When Au2CuZrTe4 (Fmm2) is calculated with HSEsol (remark: doubtful: it relaxed to a cell whose proportions differ from the given one's by over 8%), the volume is 29.4 Å³ per atom.
When Mg6S5Se (C222) is calculated with PBEsol, the volume is 23.1 Å³ per atom.
When TiWRu3CoNi2 (P-4m2) is calculated with PET-OMat-S (machine-learned potential), the volume is 13.1 Å³ per atom.
We ran r2SCAN+rVV10 on GeSb2Te4 (C2/m) and found that its volume is 31.1 Å³ per atom.
Measurements on Ba3SiO5 (I4/mcm) find a volume of 16.62 Å³/atom (diffraction). When Ba3SiO5 (P-43m) is calculated with r2SCAN, the volume is 18.4 Å³ per atom.
When Sr2BiSbV2O10 (P1) is calculated with PET-OMat-S+D3(BJ) (machine-learned potential), the volume is 15.6 Å³ per atom.
When Al3GaP2As2 (I4/mmm) is calculated with vdW-DF3-opt2, the volume is 17.6 Å³ per atom.
When BeGeP2 (Fdd2) is calculated with r2SCAN, the volume is 17.5 Å³ per atom.